r2SCAN meta-GGA gives tetragonal La3Zr3In2C2 (P-4m2) an E_form of -0.44 eV atom⁻¹.
DFT (PBEsol) gives trigonal WTiCN (P-3m1) (-1.5% equibiaxial strain in (0001)) a cell parameter a of 2.868 Å, a c lattice constant of 11.13 Å, a calculated density of 10.79 g/cc, a mean nearest-neighbour (NN) spacing of 2.142 Å, a shortest W–X distance (X in the first shell) of 2.148 Å and a d_max from W to its first coordination shell of 2.211 Å.
DFT-LDA gives cubic Si5Ge3 (P-43m) (remark: without LO-TO splitting) a highest phonon wavenumber at q = 0 (without LO–TO splitting) of 477 cm⁻¹.
PBE+U predicts that orthorhombic YS2VO8 (Aem2) has an E_form of -2.31 eV atom⁻¹.
DFT (PBEsol) predicts that HfZrTa2O8 (Pm) (-3% uniaxial strain along [100]) has a calculated energy band gap of 0.00 eV.
DFT-LDA gives PbBi2TiO6 (R32) (at 6 GPa) a calculated energy band gap of 0.74 eV.
PBE+U predicts that Ca4Cr7O16 (Fmm2) has a maximum local spin moment of 2.850 μ_B.
DFT (PBE) gives YAl2 (Fd-3m) a cell parameter a of 7.874 Å, a calculated density of 3.888 g/cc and a mean nearest-neighbour (NN) spacing of 2.944 Å. Experiment gives YAl2 (Fd-3m) a = 7.843 Å (Cu2Mg type) and a density of 3.933 g/cm³ (X-ray density).
PBE+D4 gives wurtzite copper iodide an incompressibility of 44 GPa. Measurements on CuI (F-43m) find a bulk modulus of 36.6 GPa (powder, high-pressure neutron diffraction).
PBE+D3 predicts that α-sodium metaaluminate (biaxially strained by +2.4% in the (0001) plane, cell otherwise fixed) has a me* of 0.37 m0.
DFT (PBE) predicts that tetragonal KNaTa2O6 (P4/mmm) (+1.2% equibiaxial strain in (110)) has an average volume per atom of 13.0 A^3/atom.
GW (G0W0@PBE) gives rock-salt MgS (Fm-3m) (+3% biaxial strain in the (001) plane, other dimensions held) a calculated Eg (direct) of 4.514 eV.
DFT (PBE) predicts that trigonal MgCdSSe (P3m1) has a me* of 0.17 m0.
GW (G0W0@PBE) predicts that monoclinic Si2CO6 (C2) ([010] axis strained uniaxially by -2.4%) has a calculated energy band gap of 9.48 eV.
MACE-MPA-0 (machine-learned potential) gives trigonal Y3Sc2AlN6 (P3m1) (remark: without LO-TO splitting) a highest phonon wavenumber at q = 0 (without LO–TO splitting) of 615 cm⁻¹.
PBE+D3(BJ) predicts that monoclinic HfSn3S7Se (Pm) has a shortest S–X distance (X in the first shell) of 2.503 Å and a d_max from S to its first coordination shell of 2.692 Å.
DFT (PBEsol) gives rhombohedral ScCrFeCoO6 (R3) a cell parameter a of 5.030 Å, a c lattice constant of 13.29 Å, a calculated density of 5.266 g/cc, a mean nearest-neighbour (NN) spacing of 1.938 Å, a shortest Fe–X distance (X in the first shell) of 1.957 Å and a d_max from Fe to its first coordination shell of 2.112 Å.
vdW-DF-C09 predicts that monoclinic MnBiTe3 (C2/m) has a maximum local spin moment of 2.972 μ_B.
MACE-MPA-0+D3(BJ) (machine-learned potential) predicts that hexagonal MoWS2Te2 (P-6m2) (biaxially strained by +1.5% in the (0001) plane, cell otherwise fixed) has a lowest optical phonon frequency at Γ (imaginary shown as negative) of 15.62 cm⁻¹.
DFT (PBE) gives monoclinic K2Na3Ag3Se4 (Cm) a me* of 0.25 m0.
DFT (PBE) gives SnGe2Si (Cm) (-3% uniaxial strain along [100]) a cell parameter a of 13.42 Å, a lattice constant b of 4.195 Å, a c lattice constant of 7.300 Å, a calculated density of 4.785 g/cc, a mean nearest-neighbour (NN) spacing of 2.483 Å and a shortest Si–X distance (X in the first shell) of 2.404 Å.
PBE+U gives orthorhombic Pb3ZrTi2O9 (Cmmm) (remark: doubtful) a me* of 0.76 m0.
DFT (PBEsol) gives Ti2InC (P63/mmc) (at 3 GPa) a cell parameter a of 3.088 Å, a c lattice constant of 13.92 Å, a calculated density of 6.430 g/cc, a mean nearest-neighbour (NN) spacing of 2.315 Å, a shortest Ti–X distance (X in the first shell) of 2.097 Å and a d_max from Ti to its first coordination shell of 2.097 Å. In experiments on Ti2InC (P63/mmc) at ambient pressure, a = 3.134, c = 14.077 Å (polycrystal, X-ray diffraction) and the density is 6.2 g/cm³ (theoretical density from lattice parameters).
WC gives hexagonal Co7Si4 (P-6m2) (ferromagnetic) a net magnetization of 0.26 μB per atom.